Calculated properties

[PBEsol] CuAu2FrSe2 (C2/m) (remark: without LO-TO splitting): ω_max(Γ) = 305 1/cm
[HSE06] RuNbTa2 (P4/mmm), biaxially strained by -0.75% in the (100) plane: V/N = 16.4 A^3/atom
[PBEsol] InAl4Ga2P7 (Cm): enthalpy of formation = -0.47 eV atom⁻¹
[rVV10] WZrS2Te2 (P3m1) (remark: without LO-TO splitting): ω_max(Γ) = 351 1/cm
[PBEsol] Sn3Co6V2Ti (Immm), at 4 GPa: V/N = 13.0 A^3/atom
[HSE06] CaBa2SbBr2Cl (P4/mmm), in the unit cell of Sr2CaSbBr2Cl: calculated band gap = 1.15 eV
[PBEsol] Ti2TaPd3Ge3 (Amm2): enthalpy of formation = -0.65 eV atom⁻¹
[PBEsol] CuBaO2 (P4/mmm): enthalpy of formation = -1.71 eV atom⁻¹
[r²SCAN] VFeF6 (R-3) (remark: doubtful: the run may have ended in a false, metastable or unconverged electronic or spin state): enthalpy of formation = -2.93 eV atom⁻¹
[PET-OMat-S (machine-learned potential)] Sr2Ru2NiIrAs4 (C222), -1.2% biaxial strain in the (010) plane: lowest q = 0 optical phonon frequency ν_opt (minus sign if imaginary) = 11.19 1/cm
[LDA] W3HfTa (I4mm): density of states within about 0.2 eV of the Fermi energy = 0.783 states/eV per atom
[PET-OMat-S (machine-learned potential)] Cu4SiGeTe6 (Cm): lowest q = 0 optical phonon frequency ν_opt (minus sign if imaginary) = 37.22 1/cm
[PBEsol] Ru3LuB2 (P6/mmm): ρ_0λ along c = 8.600 10⁻¹⁶ Ω m²
[PET-MAD-S 1.6 (machine-learned potential)] GaAgS2 (R3m): V/N = 19.0 A^3/atom; vs measured: GaAgS2 (I-42d): volume 21.30 Å³/atom (diffraction)
[PBEsol] Cu2PtMn (I4/mmm), +3% [110] uniaxial strain (remark: without LO-TO splitting): ω_max(Γ) = 245 1/cm
[evGW0@r2SCAN] Pb3PtS7Te (R3m): calculated minimum direct band gap = 1.302 eV
[PBEsol] rock-salt CdS (Fm-3m): V/N = 19.7 A^3/atom; vs measured: CdS (F-43m): volume 24.81 Å³/atom (diffraction)
[PBEsol] ZnTeO4 (P2/c), at 4 GPa: V/N = 10.9 A^3/atom
[LAK] TaScBa2O6 (P4/mmm): enthalpy of formation = -3.54 eV atom⁻¹
[r²SCAN] Ti3Si (Pm-3m): a-axis lattice constant = 3.960 Å, density = 4.591 g/cc, mean distance to the closest neighbouring atom = 2.800 Å
[r²SCAN] PbCaF6 (Fm-3m), at 2 GPa: total (electronic + ionic) dielectric constant = 5.3
[HISS] CsBa2O6At (R-3): calculated band gap = 4.02 eV
[PBEsol] NiO2F (C2221): enthalpy of formation = -0.76 eV atom⁻¹
[PBEsol] Ga3PAs2 (I-4m2) (remark: without LO-TO splitting): ω_max(Γ) = 347 1/cm
[Stillinger-Weber (force field)] Zn2Cd3Se4Te (Cm), at 2 GPa: V/N = 25.9 A^3/atom
[LDA] GaCd2LiS4 (I-42m): elastic tensor component C13 = 49.56 GPa, elastic tensor component C33 = 71.53 GPa, elastic tensor component C44 = 29.64 GPa, Voigt-Reuss-Hill Poisson ratio ν_VRH = 0.343, polycrystalline longitudinal sound velocity = 4.465 km/s, polycrystalline transverse sound velocity = 2.182 km/s
[PBEsol+SOC] RhFe (Pmma) (remark: not the ground state): density of states within about 0.2 eV of the Fermi energy = 1.596 states/eV per atom, maximum spin magnetic moment on a single atom = 1.833 μ_B, maximum absolute site-resolved orbital moment m_orb = 0.067 μ_B; vs measured: RhFe (CsCl type, Pm-3m): ordered moment 3.3 μB (for Fe, antiferromagnetic phase, neutron diffraction)
[MACE-MPA-0 (machine-learned potential)] MnGa2Al6 (P-62m) (remark: without LO-TO splitting): ω_max(Γ) = 298 1/cm
[HSE06+D3(BJ)] CuC2NH2Br (P-1), +2.4% biaxial strain in the (010) plane (remark: without LO-TO splitting): ω_max(Γ) = 3222 1/cm
[HSE06] Al4N3P (P3m1): density of states within about 0.2 eV of the Fermi energy = 0.018 states/eV per atom, Hill-averaged shear modulus G_H = 88.89 GPa, Young's modulus (Voigt–Reuss–Hill average) = 225.1 GPa, elastic tensor component C11 = 290.1 GPa, elastic tensor component C12 = 92.74 GPa, elastic tensor component C13 = 92.48 GPa
[AM05] KSeAsS (Cc): V/N = 33.3 A^3/atom
[HSE06] NbLi3SeTe3 (R3m): calculated band gap = 0.93 eV